First-principles data

- NiCoRu2Si8 (R3m): GGA-PBE mean atomic volume 14.1 Å³ per atom
- AlTaO4 (P-4m2): r²SCAN calculated smallest direct gap 3.434 eV
- Sr2AlTaO6 (strontium aluminum tantalate) (C2/m), -1.5% [010] uniaxial strain: HSEsol calculated band gap 5.08 eV
- YAlO3 (yttrium orthoaluminate) (R-3c): GGA-PBE conduction-band effective mass 1.05 m_e
- YNbO4 (yttrium niobate) (P-4m2), P = 5 GPa: GGA-PBEsol (remark: doubtful) conduction-band effective mass 0.59 m_e
- Nb2Ta3C5 (C2/m): LDA mean atomic volume 10.8 Å³ per atom
- Ga4Se3S (Cm): r²SCAN+D3(BJ) harmonic mean of the directional hole effective masses 0.361 m_e
- Al2GaB3N6 (Cm), -1.5% [100] uniaxial strain: HSE06@PBE calculated band gap 5.59 eV
- ZnMgO2 (P-4m2), +2.4% biaxial strain parallel to (001), zero out-of-plane strain: HSE06@PBE calculated band gap 3.42 eV; vs experimental value: ZnMgO2 (alloy, P63mc): band gap 4.5 eV (film)
- Pb4S2SeTe (Cmmm): TPSS (remark: doubtful: it includes the strain energy of another functional's geometry) heat of formation -0.49 eV/atom
- InNi2Ge (Fm-3m): r²SCAN (remark: doubtful: the cell is unstable against strain in DFT) second-order elastic constant C11 169.2 GPa, second-order elastic constant C12 128.2 GPa, second-order elastic constant C44 -32.03 GPa
- Ag2Ba3 (R-3), -2% [11-20] uniaxial strain: MACE-MPA-0 (machine-learned potential) energy difference ΔE with respect to the unstrained lattice 0.891 meV per atom, applied uniaxial stress (σ > 0 for tension) -0.351 GPa